- PdNi2Ti (P4/mmm, no. 123): DFT-PBEsol volume per atom 12.4 A^3/atom
- AuNi4Tb (F-43m, no. 216): PET-OMat-S (machine-learned potential) volume per atom 14.1 A^3/atom
- Ni2Pt3 (P-1, no. 2), spins ferromagnetic: DFT-PBEsol volume per atom 13.3 A^3/atom
- Ga4B3N6Sb (R3m, no. 160): PET-OMat-S (machine-learned potential) volume per atom 10.9 A^3/atom
- IrLaSiP (P4/nmm, no. 129): DFT (LDA) volume per atom 19.1 A^3/atom
- MnCu2Ba2O2Se2 (I4/mmm, no. 139): DFT-PBEsol volume per atom 17.9 A^3/atom
- AuPt3 (Pm-3m, no. 221): EAM (force field) volume per atom 15.5 A^3/atom
- BiSe2 (P-1, no. 2), at 3 GPa: PET-OMat-S+D3(BJ) (machine-learned potential) volume per atom 25.8 A^3/atom
- InScSeTe2 (R-3m, no. 166): rev-vdW-DF2 volume per atom 28.3 A^3/atom
- AgPd2La2 (Cmmm, no. 65), -3% biaxial strain in the (001) plane: DFT-PBEsol volume per atom 22.9 A^3/atom
- AlPtLaGe (Cmcm, no. 63): DFT-r2SCAN volume per atom 21.1 A^3/atom
- Pd5Ca (F-43m, no. 216): DFT-PBEsol volume per atom 16.8 A^3/atom; vs observed: Pd5Ca (P6/mmm): volume 16.15 Å³/atom (diffraction)
- CO2 phase III, at 2 GPa: HSE06+D3 volume per atom 12.9 A^3/atom; vs observed: CO2 (Pa-3) at ambient pressure: volume 14.82 Å³/atom (150 K, diffraction)
- C6H18SSi2 (C2/c, no. 15), at 8 GPa: r2SCAN+D3(BJ) volume per atom 7.1 A^3/atom; vs observed: C6H18SSi2 (C2/c) at ambient pressure: volume 10.43 Å³/atom (100 K, diffraction)
- hcp Ta (P63/mmc): SCAN volume per atom 18.1 A^3/atom; vs observed: Ta (P-421m): volume 18.44 Å³/atom (295 K, diffraction)
- Ga3Y5N8 (C222, no. 21): DFT-PBEsol volume per atom 12.7 A^3/atom
- HfZrSr2O6 (Fm-3m, no. 225): LDA+U volume per atom 13.6 A^3/atom
- Pb3SnSe4 (I-42m): DFT-r2SCAN volume per atom 32.0 A^3/atom
- GaInAg2O4 (P-3m1, no. 164): r2SCAN+D4 volume per atom 13.2 A^3/atom
- Zr4S2Se5Te (P3m1, no. 156), -0.75% biaxial strain in the (0001) plane: rev-vdW-DF2 volume per atom 24.7 A^3/atom
- Bi5SnHg2 (Cm, no. 8): DFT (LDA) (remark: doubtful: it relaxed to a cell whose proportions differ from the given one's by over 8%) volume per atom 27.9 A^3/atom
- TaNiSi3 (Cmmm): DFT-r2SCAN volume per atom 14.1 A^3/atom
- CoCN2 (P6_3/mmc, no. 194): r2SCAN-L volume per atom 8.9 A^3/atom
- Mg2RhAl3 (R-3m), at 10 GPa: DFT-PBEsol volume per atom 15.2 A^3/atom